{"compound": "WTaCN(11-20) surface", "space_group": "P-6m2", "system": "5.8 Å thin film", "method": "r²SCAN+SOC", "remark": "doubtful: it includes the strain energy of another functional's geometry", "surface energy [J/m2]": 3.32}
{"compound": "Ru2CoTi3Si3", "space_group": "Amm2", "method": "DFT-LDA", "remark": "doubtful: the average over energy may be far from the value at the Fermi level itself, and can even change the other way", "density of states within about 0.4 eV of the Fermi level [states/eV per atom]": 0.665}
{"compound": "SrPdAg4", "space_group": "F-43m", "system": "Y substituting for Sr, 1 in 4", "method": "rVV10", "remark": "doubtful: the average over energy may be far from the value at the Fermi level itself, and can even change the other way", "density of states within about 0.4 eV of the Fermi level [states/eV per atom]": 0.340}
{"compound": "In3ZnAg3(0001) surface", "space_group": "P63/mmc", "system": "6.7 Å thin film", "method": "HISS", "theoretical band gap [eV]": 0.00}
{"compound": "SnTiSe4", "space_group": "P-3m1", "method": "HSE06+D3(BJ)", "theoretical widest gap near the Fermi level [eV]": 0.432, "theoretical gap between filled and empty levels [eV]": 0.432}
{"compound": "Sc4IrCu2Zn", "space_group": "R-3m", "system": "(10-10) surface, 6.6 Å film", "method": "hybrid DFT (HSE06)", "theoretical band gap [eV]": 0.00}
{"compound": "GaInNb4B2", "space_group": "P-6m2", "system": "Cd atom occupying an In lattice site (Cd_In), on 1 of 4 sublattice sites", "method": "r²SCAN+rVV10", "density of states within about 0.4 eV of the Fermi level [states/eV per atom]": 0.323}
{"compound": "InPd4Sc2Y", "space_group": "R-3m", "system": "neutral Y antisite on the In site (Y_In), calculated in a cell of 32 atoms", "method": "DFT-LDA", "density of states within about 0.4 eV of the Fermi level [states/eV per atom]": 0.626}
{"compound": "Al2Cu2Ag(100) surface", "space_group": "P4/mbm", "system": "10.7 Å thin film", "method": "DFT (r2SCAN)", "surface energy [J/m2]": 1.18}
{"compound": "IrCo", "space_group": "Pnma", "system": "(010) surface, 8.4 Å film", "method": "r²SCAN+rVV10", "density of states within about 0.2 eV of the Fermi level [states/eV per atom]": 1.188, "spin polarisation near the Fermi level [%]": -8.28, "largest spin moment on one atom [μB]": 2.043}
{"compound": "Ga3In4Sb7", "space_group": "I-4m2", "system": "neutral In vacancy defect (Vac_In) (site 2 of 2), 28-atom cell, chemical potentials of the pure elements", "method": "PET-OMat-S (machine-learned potential)", "formation energy [eV]": 2.03}
{"compound": "Cu3Ag3P2S8", "space_group": "P1", "system": "Co atom occupying a Cu lattice site (Co_Cu) (site 2 of 3), on 1 of 6 sublattice sites", "experiment": "undoped Ag1.5Cu1.5PS4 (alloy, Pmn21): band gap = 2.37 eV (diffuse reflectance)", "method": "evGW@r²SCAN", "theoretical widest gap near the Fermi level [eV]": 0.974, "theoretical gap between filled and empty levels [eV]": 0.974}
{"compound": "Mo3TaS4Te4", "space_group": "Pm", "system": "I atom occupying a Te lattice site (I_Te) (site 3 of 4), on 1 of 8 sublattice sites", "method": "PET-OMAD-S (machine-learned potential)", "remark": "doubtful: it includes the strain energy of another functional's geometry", "substitution energy [eV]": -0.12}
{"compound": "ZnN6", "space_group": "C2", "experiment": "ZnN6 (phase not stated): formation enthalpy = 50.8 kcal/mol", "method": "r²SCAN+D3(BJ)", "formation energy [eV/atom]": 0.37}
{"compound": "Hg", "space_group": "P63/mmc", "system": "(10-11) surface, 10.0 Å film", "experiment": "Hg (solid, R-3m): work function = 4.43 eV (polycrystal, 173 K)", "method": "DFT (PBEsol)", "remark": "doubtful", "work function [eV]": 4.39}
{"compound": "FeNb8(010) surface", "space_group": "Fmmm", "system": "9.7 Å thin film", "method": "HISS", "work function [eV]": 3.92}
{"compound": "NiIr8", "space_group": "I4/mmm", "method": "SevenNet-0 (machine-learned potential)", "shear modulus (Hill average) [GPa]": 67.06, "Young's modulus (Hill average) [GPa]": 188.0, "elastic constant C11 [GPa]": 427.5, "elastic constant C12 [GPa]": 241.3, "elastic constant C13 [GPa]": 289.1, "elastic constant C33 [GPa]": 366.8}
{"compound": "Ag2Pt4Se5S", "space_group": "Cm", "method": "hybrid DFT (HSE06)", "hole mass (harmonic mean over directions) [m_e]": 1.149, "energy of mixing from Pt2AgSe3 and Pt2AgS3 in the P-3m1 structure [meV/atom]": 2.930}
{"compound": "In3P2Sb", "space_group": "Cm", "system": "Pb atom occupying an In lattice site (Pb_In) (site 6 of 6), on 1 of 18 sublattice sites", "method": "DFT (r2SCAN)", "lattice constant a [Å]": 14.41, "lattice constant b [Å]": 4.344, "lattice constant c [Å]": 12.30, "mean distance from the doped site to its 4 nearest neighbours [Å]": 2.817, "change in volume per atom [%]": 1.064}
{"compound": "Al8GaInAs8Sb2", "space_group": "C2", "method": "DFT (PBEsol)", "formation energy [eV/atom]": -0.32}
{"compound": "MgAuZn2", "space_group": "I-4m2", "system": "(100) surface, 8.1 Å film", "method": "DFT (PBEsol)", "remark": "doubtful", "density of states within about 0.2 eV of the Fermi level [states/eV per atom]": 0.316}
{"compound": "TiTl2LiCl6", "system": "(10-10)-cut slab, film thickness ~12 Å, plane indexed on the ordered lattice, Br replacing the outermost Cl atoms", "method": "DFT (r2SCAN)", "electron affinity [eV]": 4.08}
{"compound": "Y5SnSe4", "space_group": "I4/m", "system": "(100) surface, 18.3 Å film", "method": "DFT (r2SCAN)", "mean distance to the nearest neighbour [Å]": 2.852, "distance between the film's outermost nuclei [Å]": 17.72, "shortest distance between two atoms [Å]": 2.719}
{"compound": "ZrHfSSe3", "space_group": "P-3m1", "system": "Sc atom occupying a Hf lattice site (Sc_Hf), on 1 of 8 sublattice sites", "method": "TASK", "theoretical widest gap near the Fermi level [eV]": 0.852, "theoretical gap between filled and empty levels [eV]": 0.000}
{"compound": "MgScCu4", "space_group": "F-43m", "system": "neutral Mg vacancy, 48-atom cell", "method": "BEEF-vdW", "density of states within about 0.4 eV of the Fermi level [states/eV per atom]": 0.528}
{"compound": "NbS", "space_group": "P-3m1", "method": "HSE03", "density of states within about 0.4 eV of the Fermi level [states/eV per atom]": 0.531}
{"compound": "CuPt4", "space_group": "R-3m", "method": "DFT (r2SCAN)", "formation energy [eV/atom]": -0.07}
{"compound": "Pd3Te2", "space_group": "R32", "method": "HISS", "theoretical band gap [eV]": 0.00}
{"compound": "LaV2Si2C", "space_group": "P4/mmm", "system": "neutral V vacancy, 24-atom cell", "method": "HSEsol", "remark": "doubtful: the cells may be in different spin or electronic states, so their differences needn't come from the stated change", "density of states within about 0.4 eV of the Fermi level [states/eV per atom]": 0.286}
{"compound": "AgRu5Sc6(001) surface", "space_group": "Immm", "system": "13.5 Å thin film", "method": "vdW-DF2", "density of states within about 0.2 eV of the Fermi level [states/eV per atom]": 0.689}
{"compound": "MnBaAs2O8(100) surface", "space_group": "C2/m", "system": "8.1 Å thin film", "method": "MGGAC", "remark": "not the ground state", "largest spin moment on one atom [μB]": 2.722}
{"compound": "Sr2N2I", "space_group": "C2/c", "system": "O atom occupying a N lattice site (O_N), on 1 of 12 sublattice sites", "method": "DFT (r2SCAN)", "substitution energy [eV]": -2.12}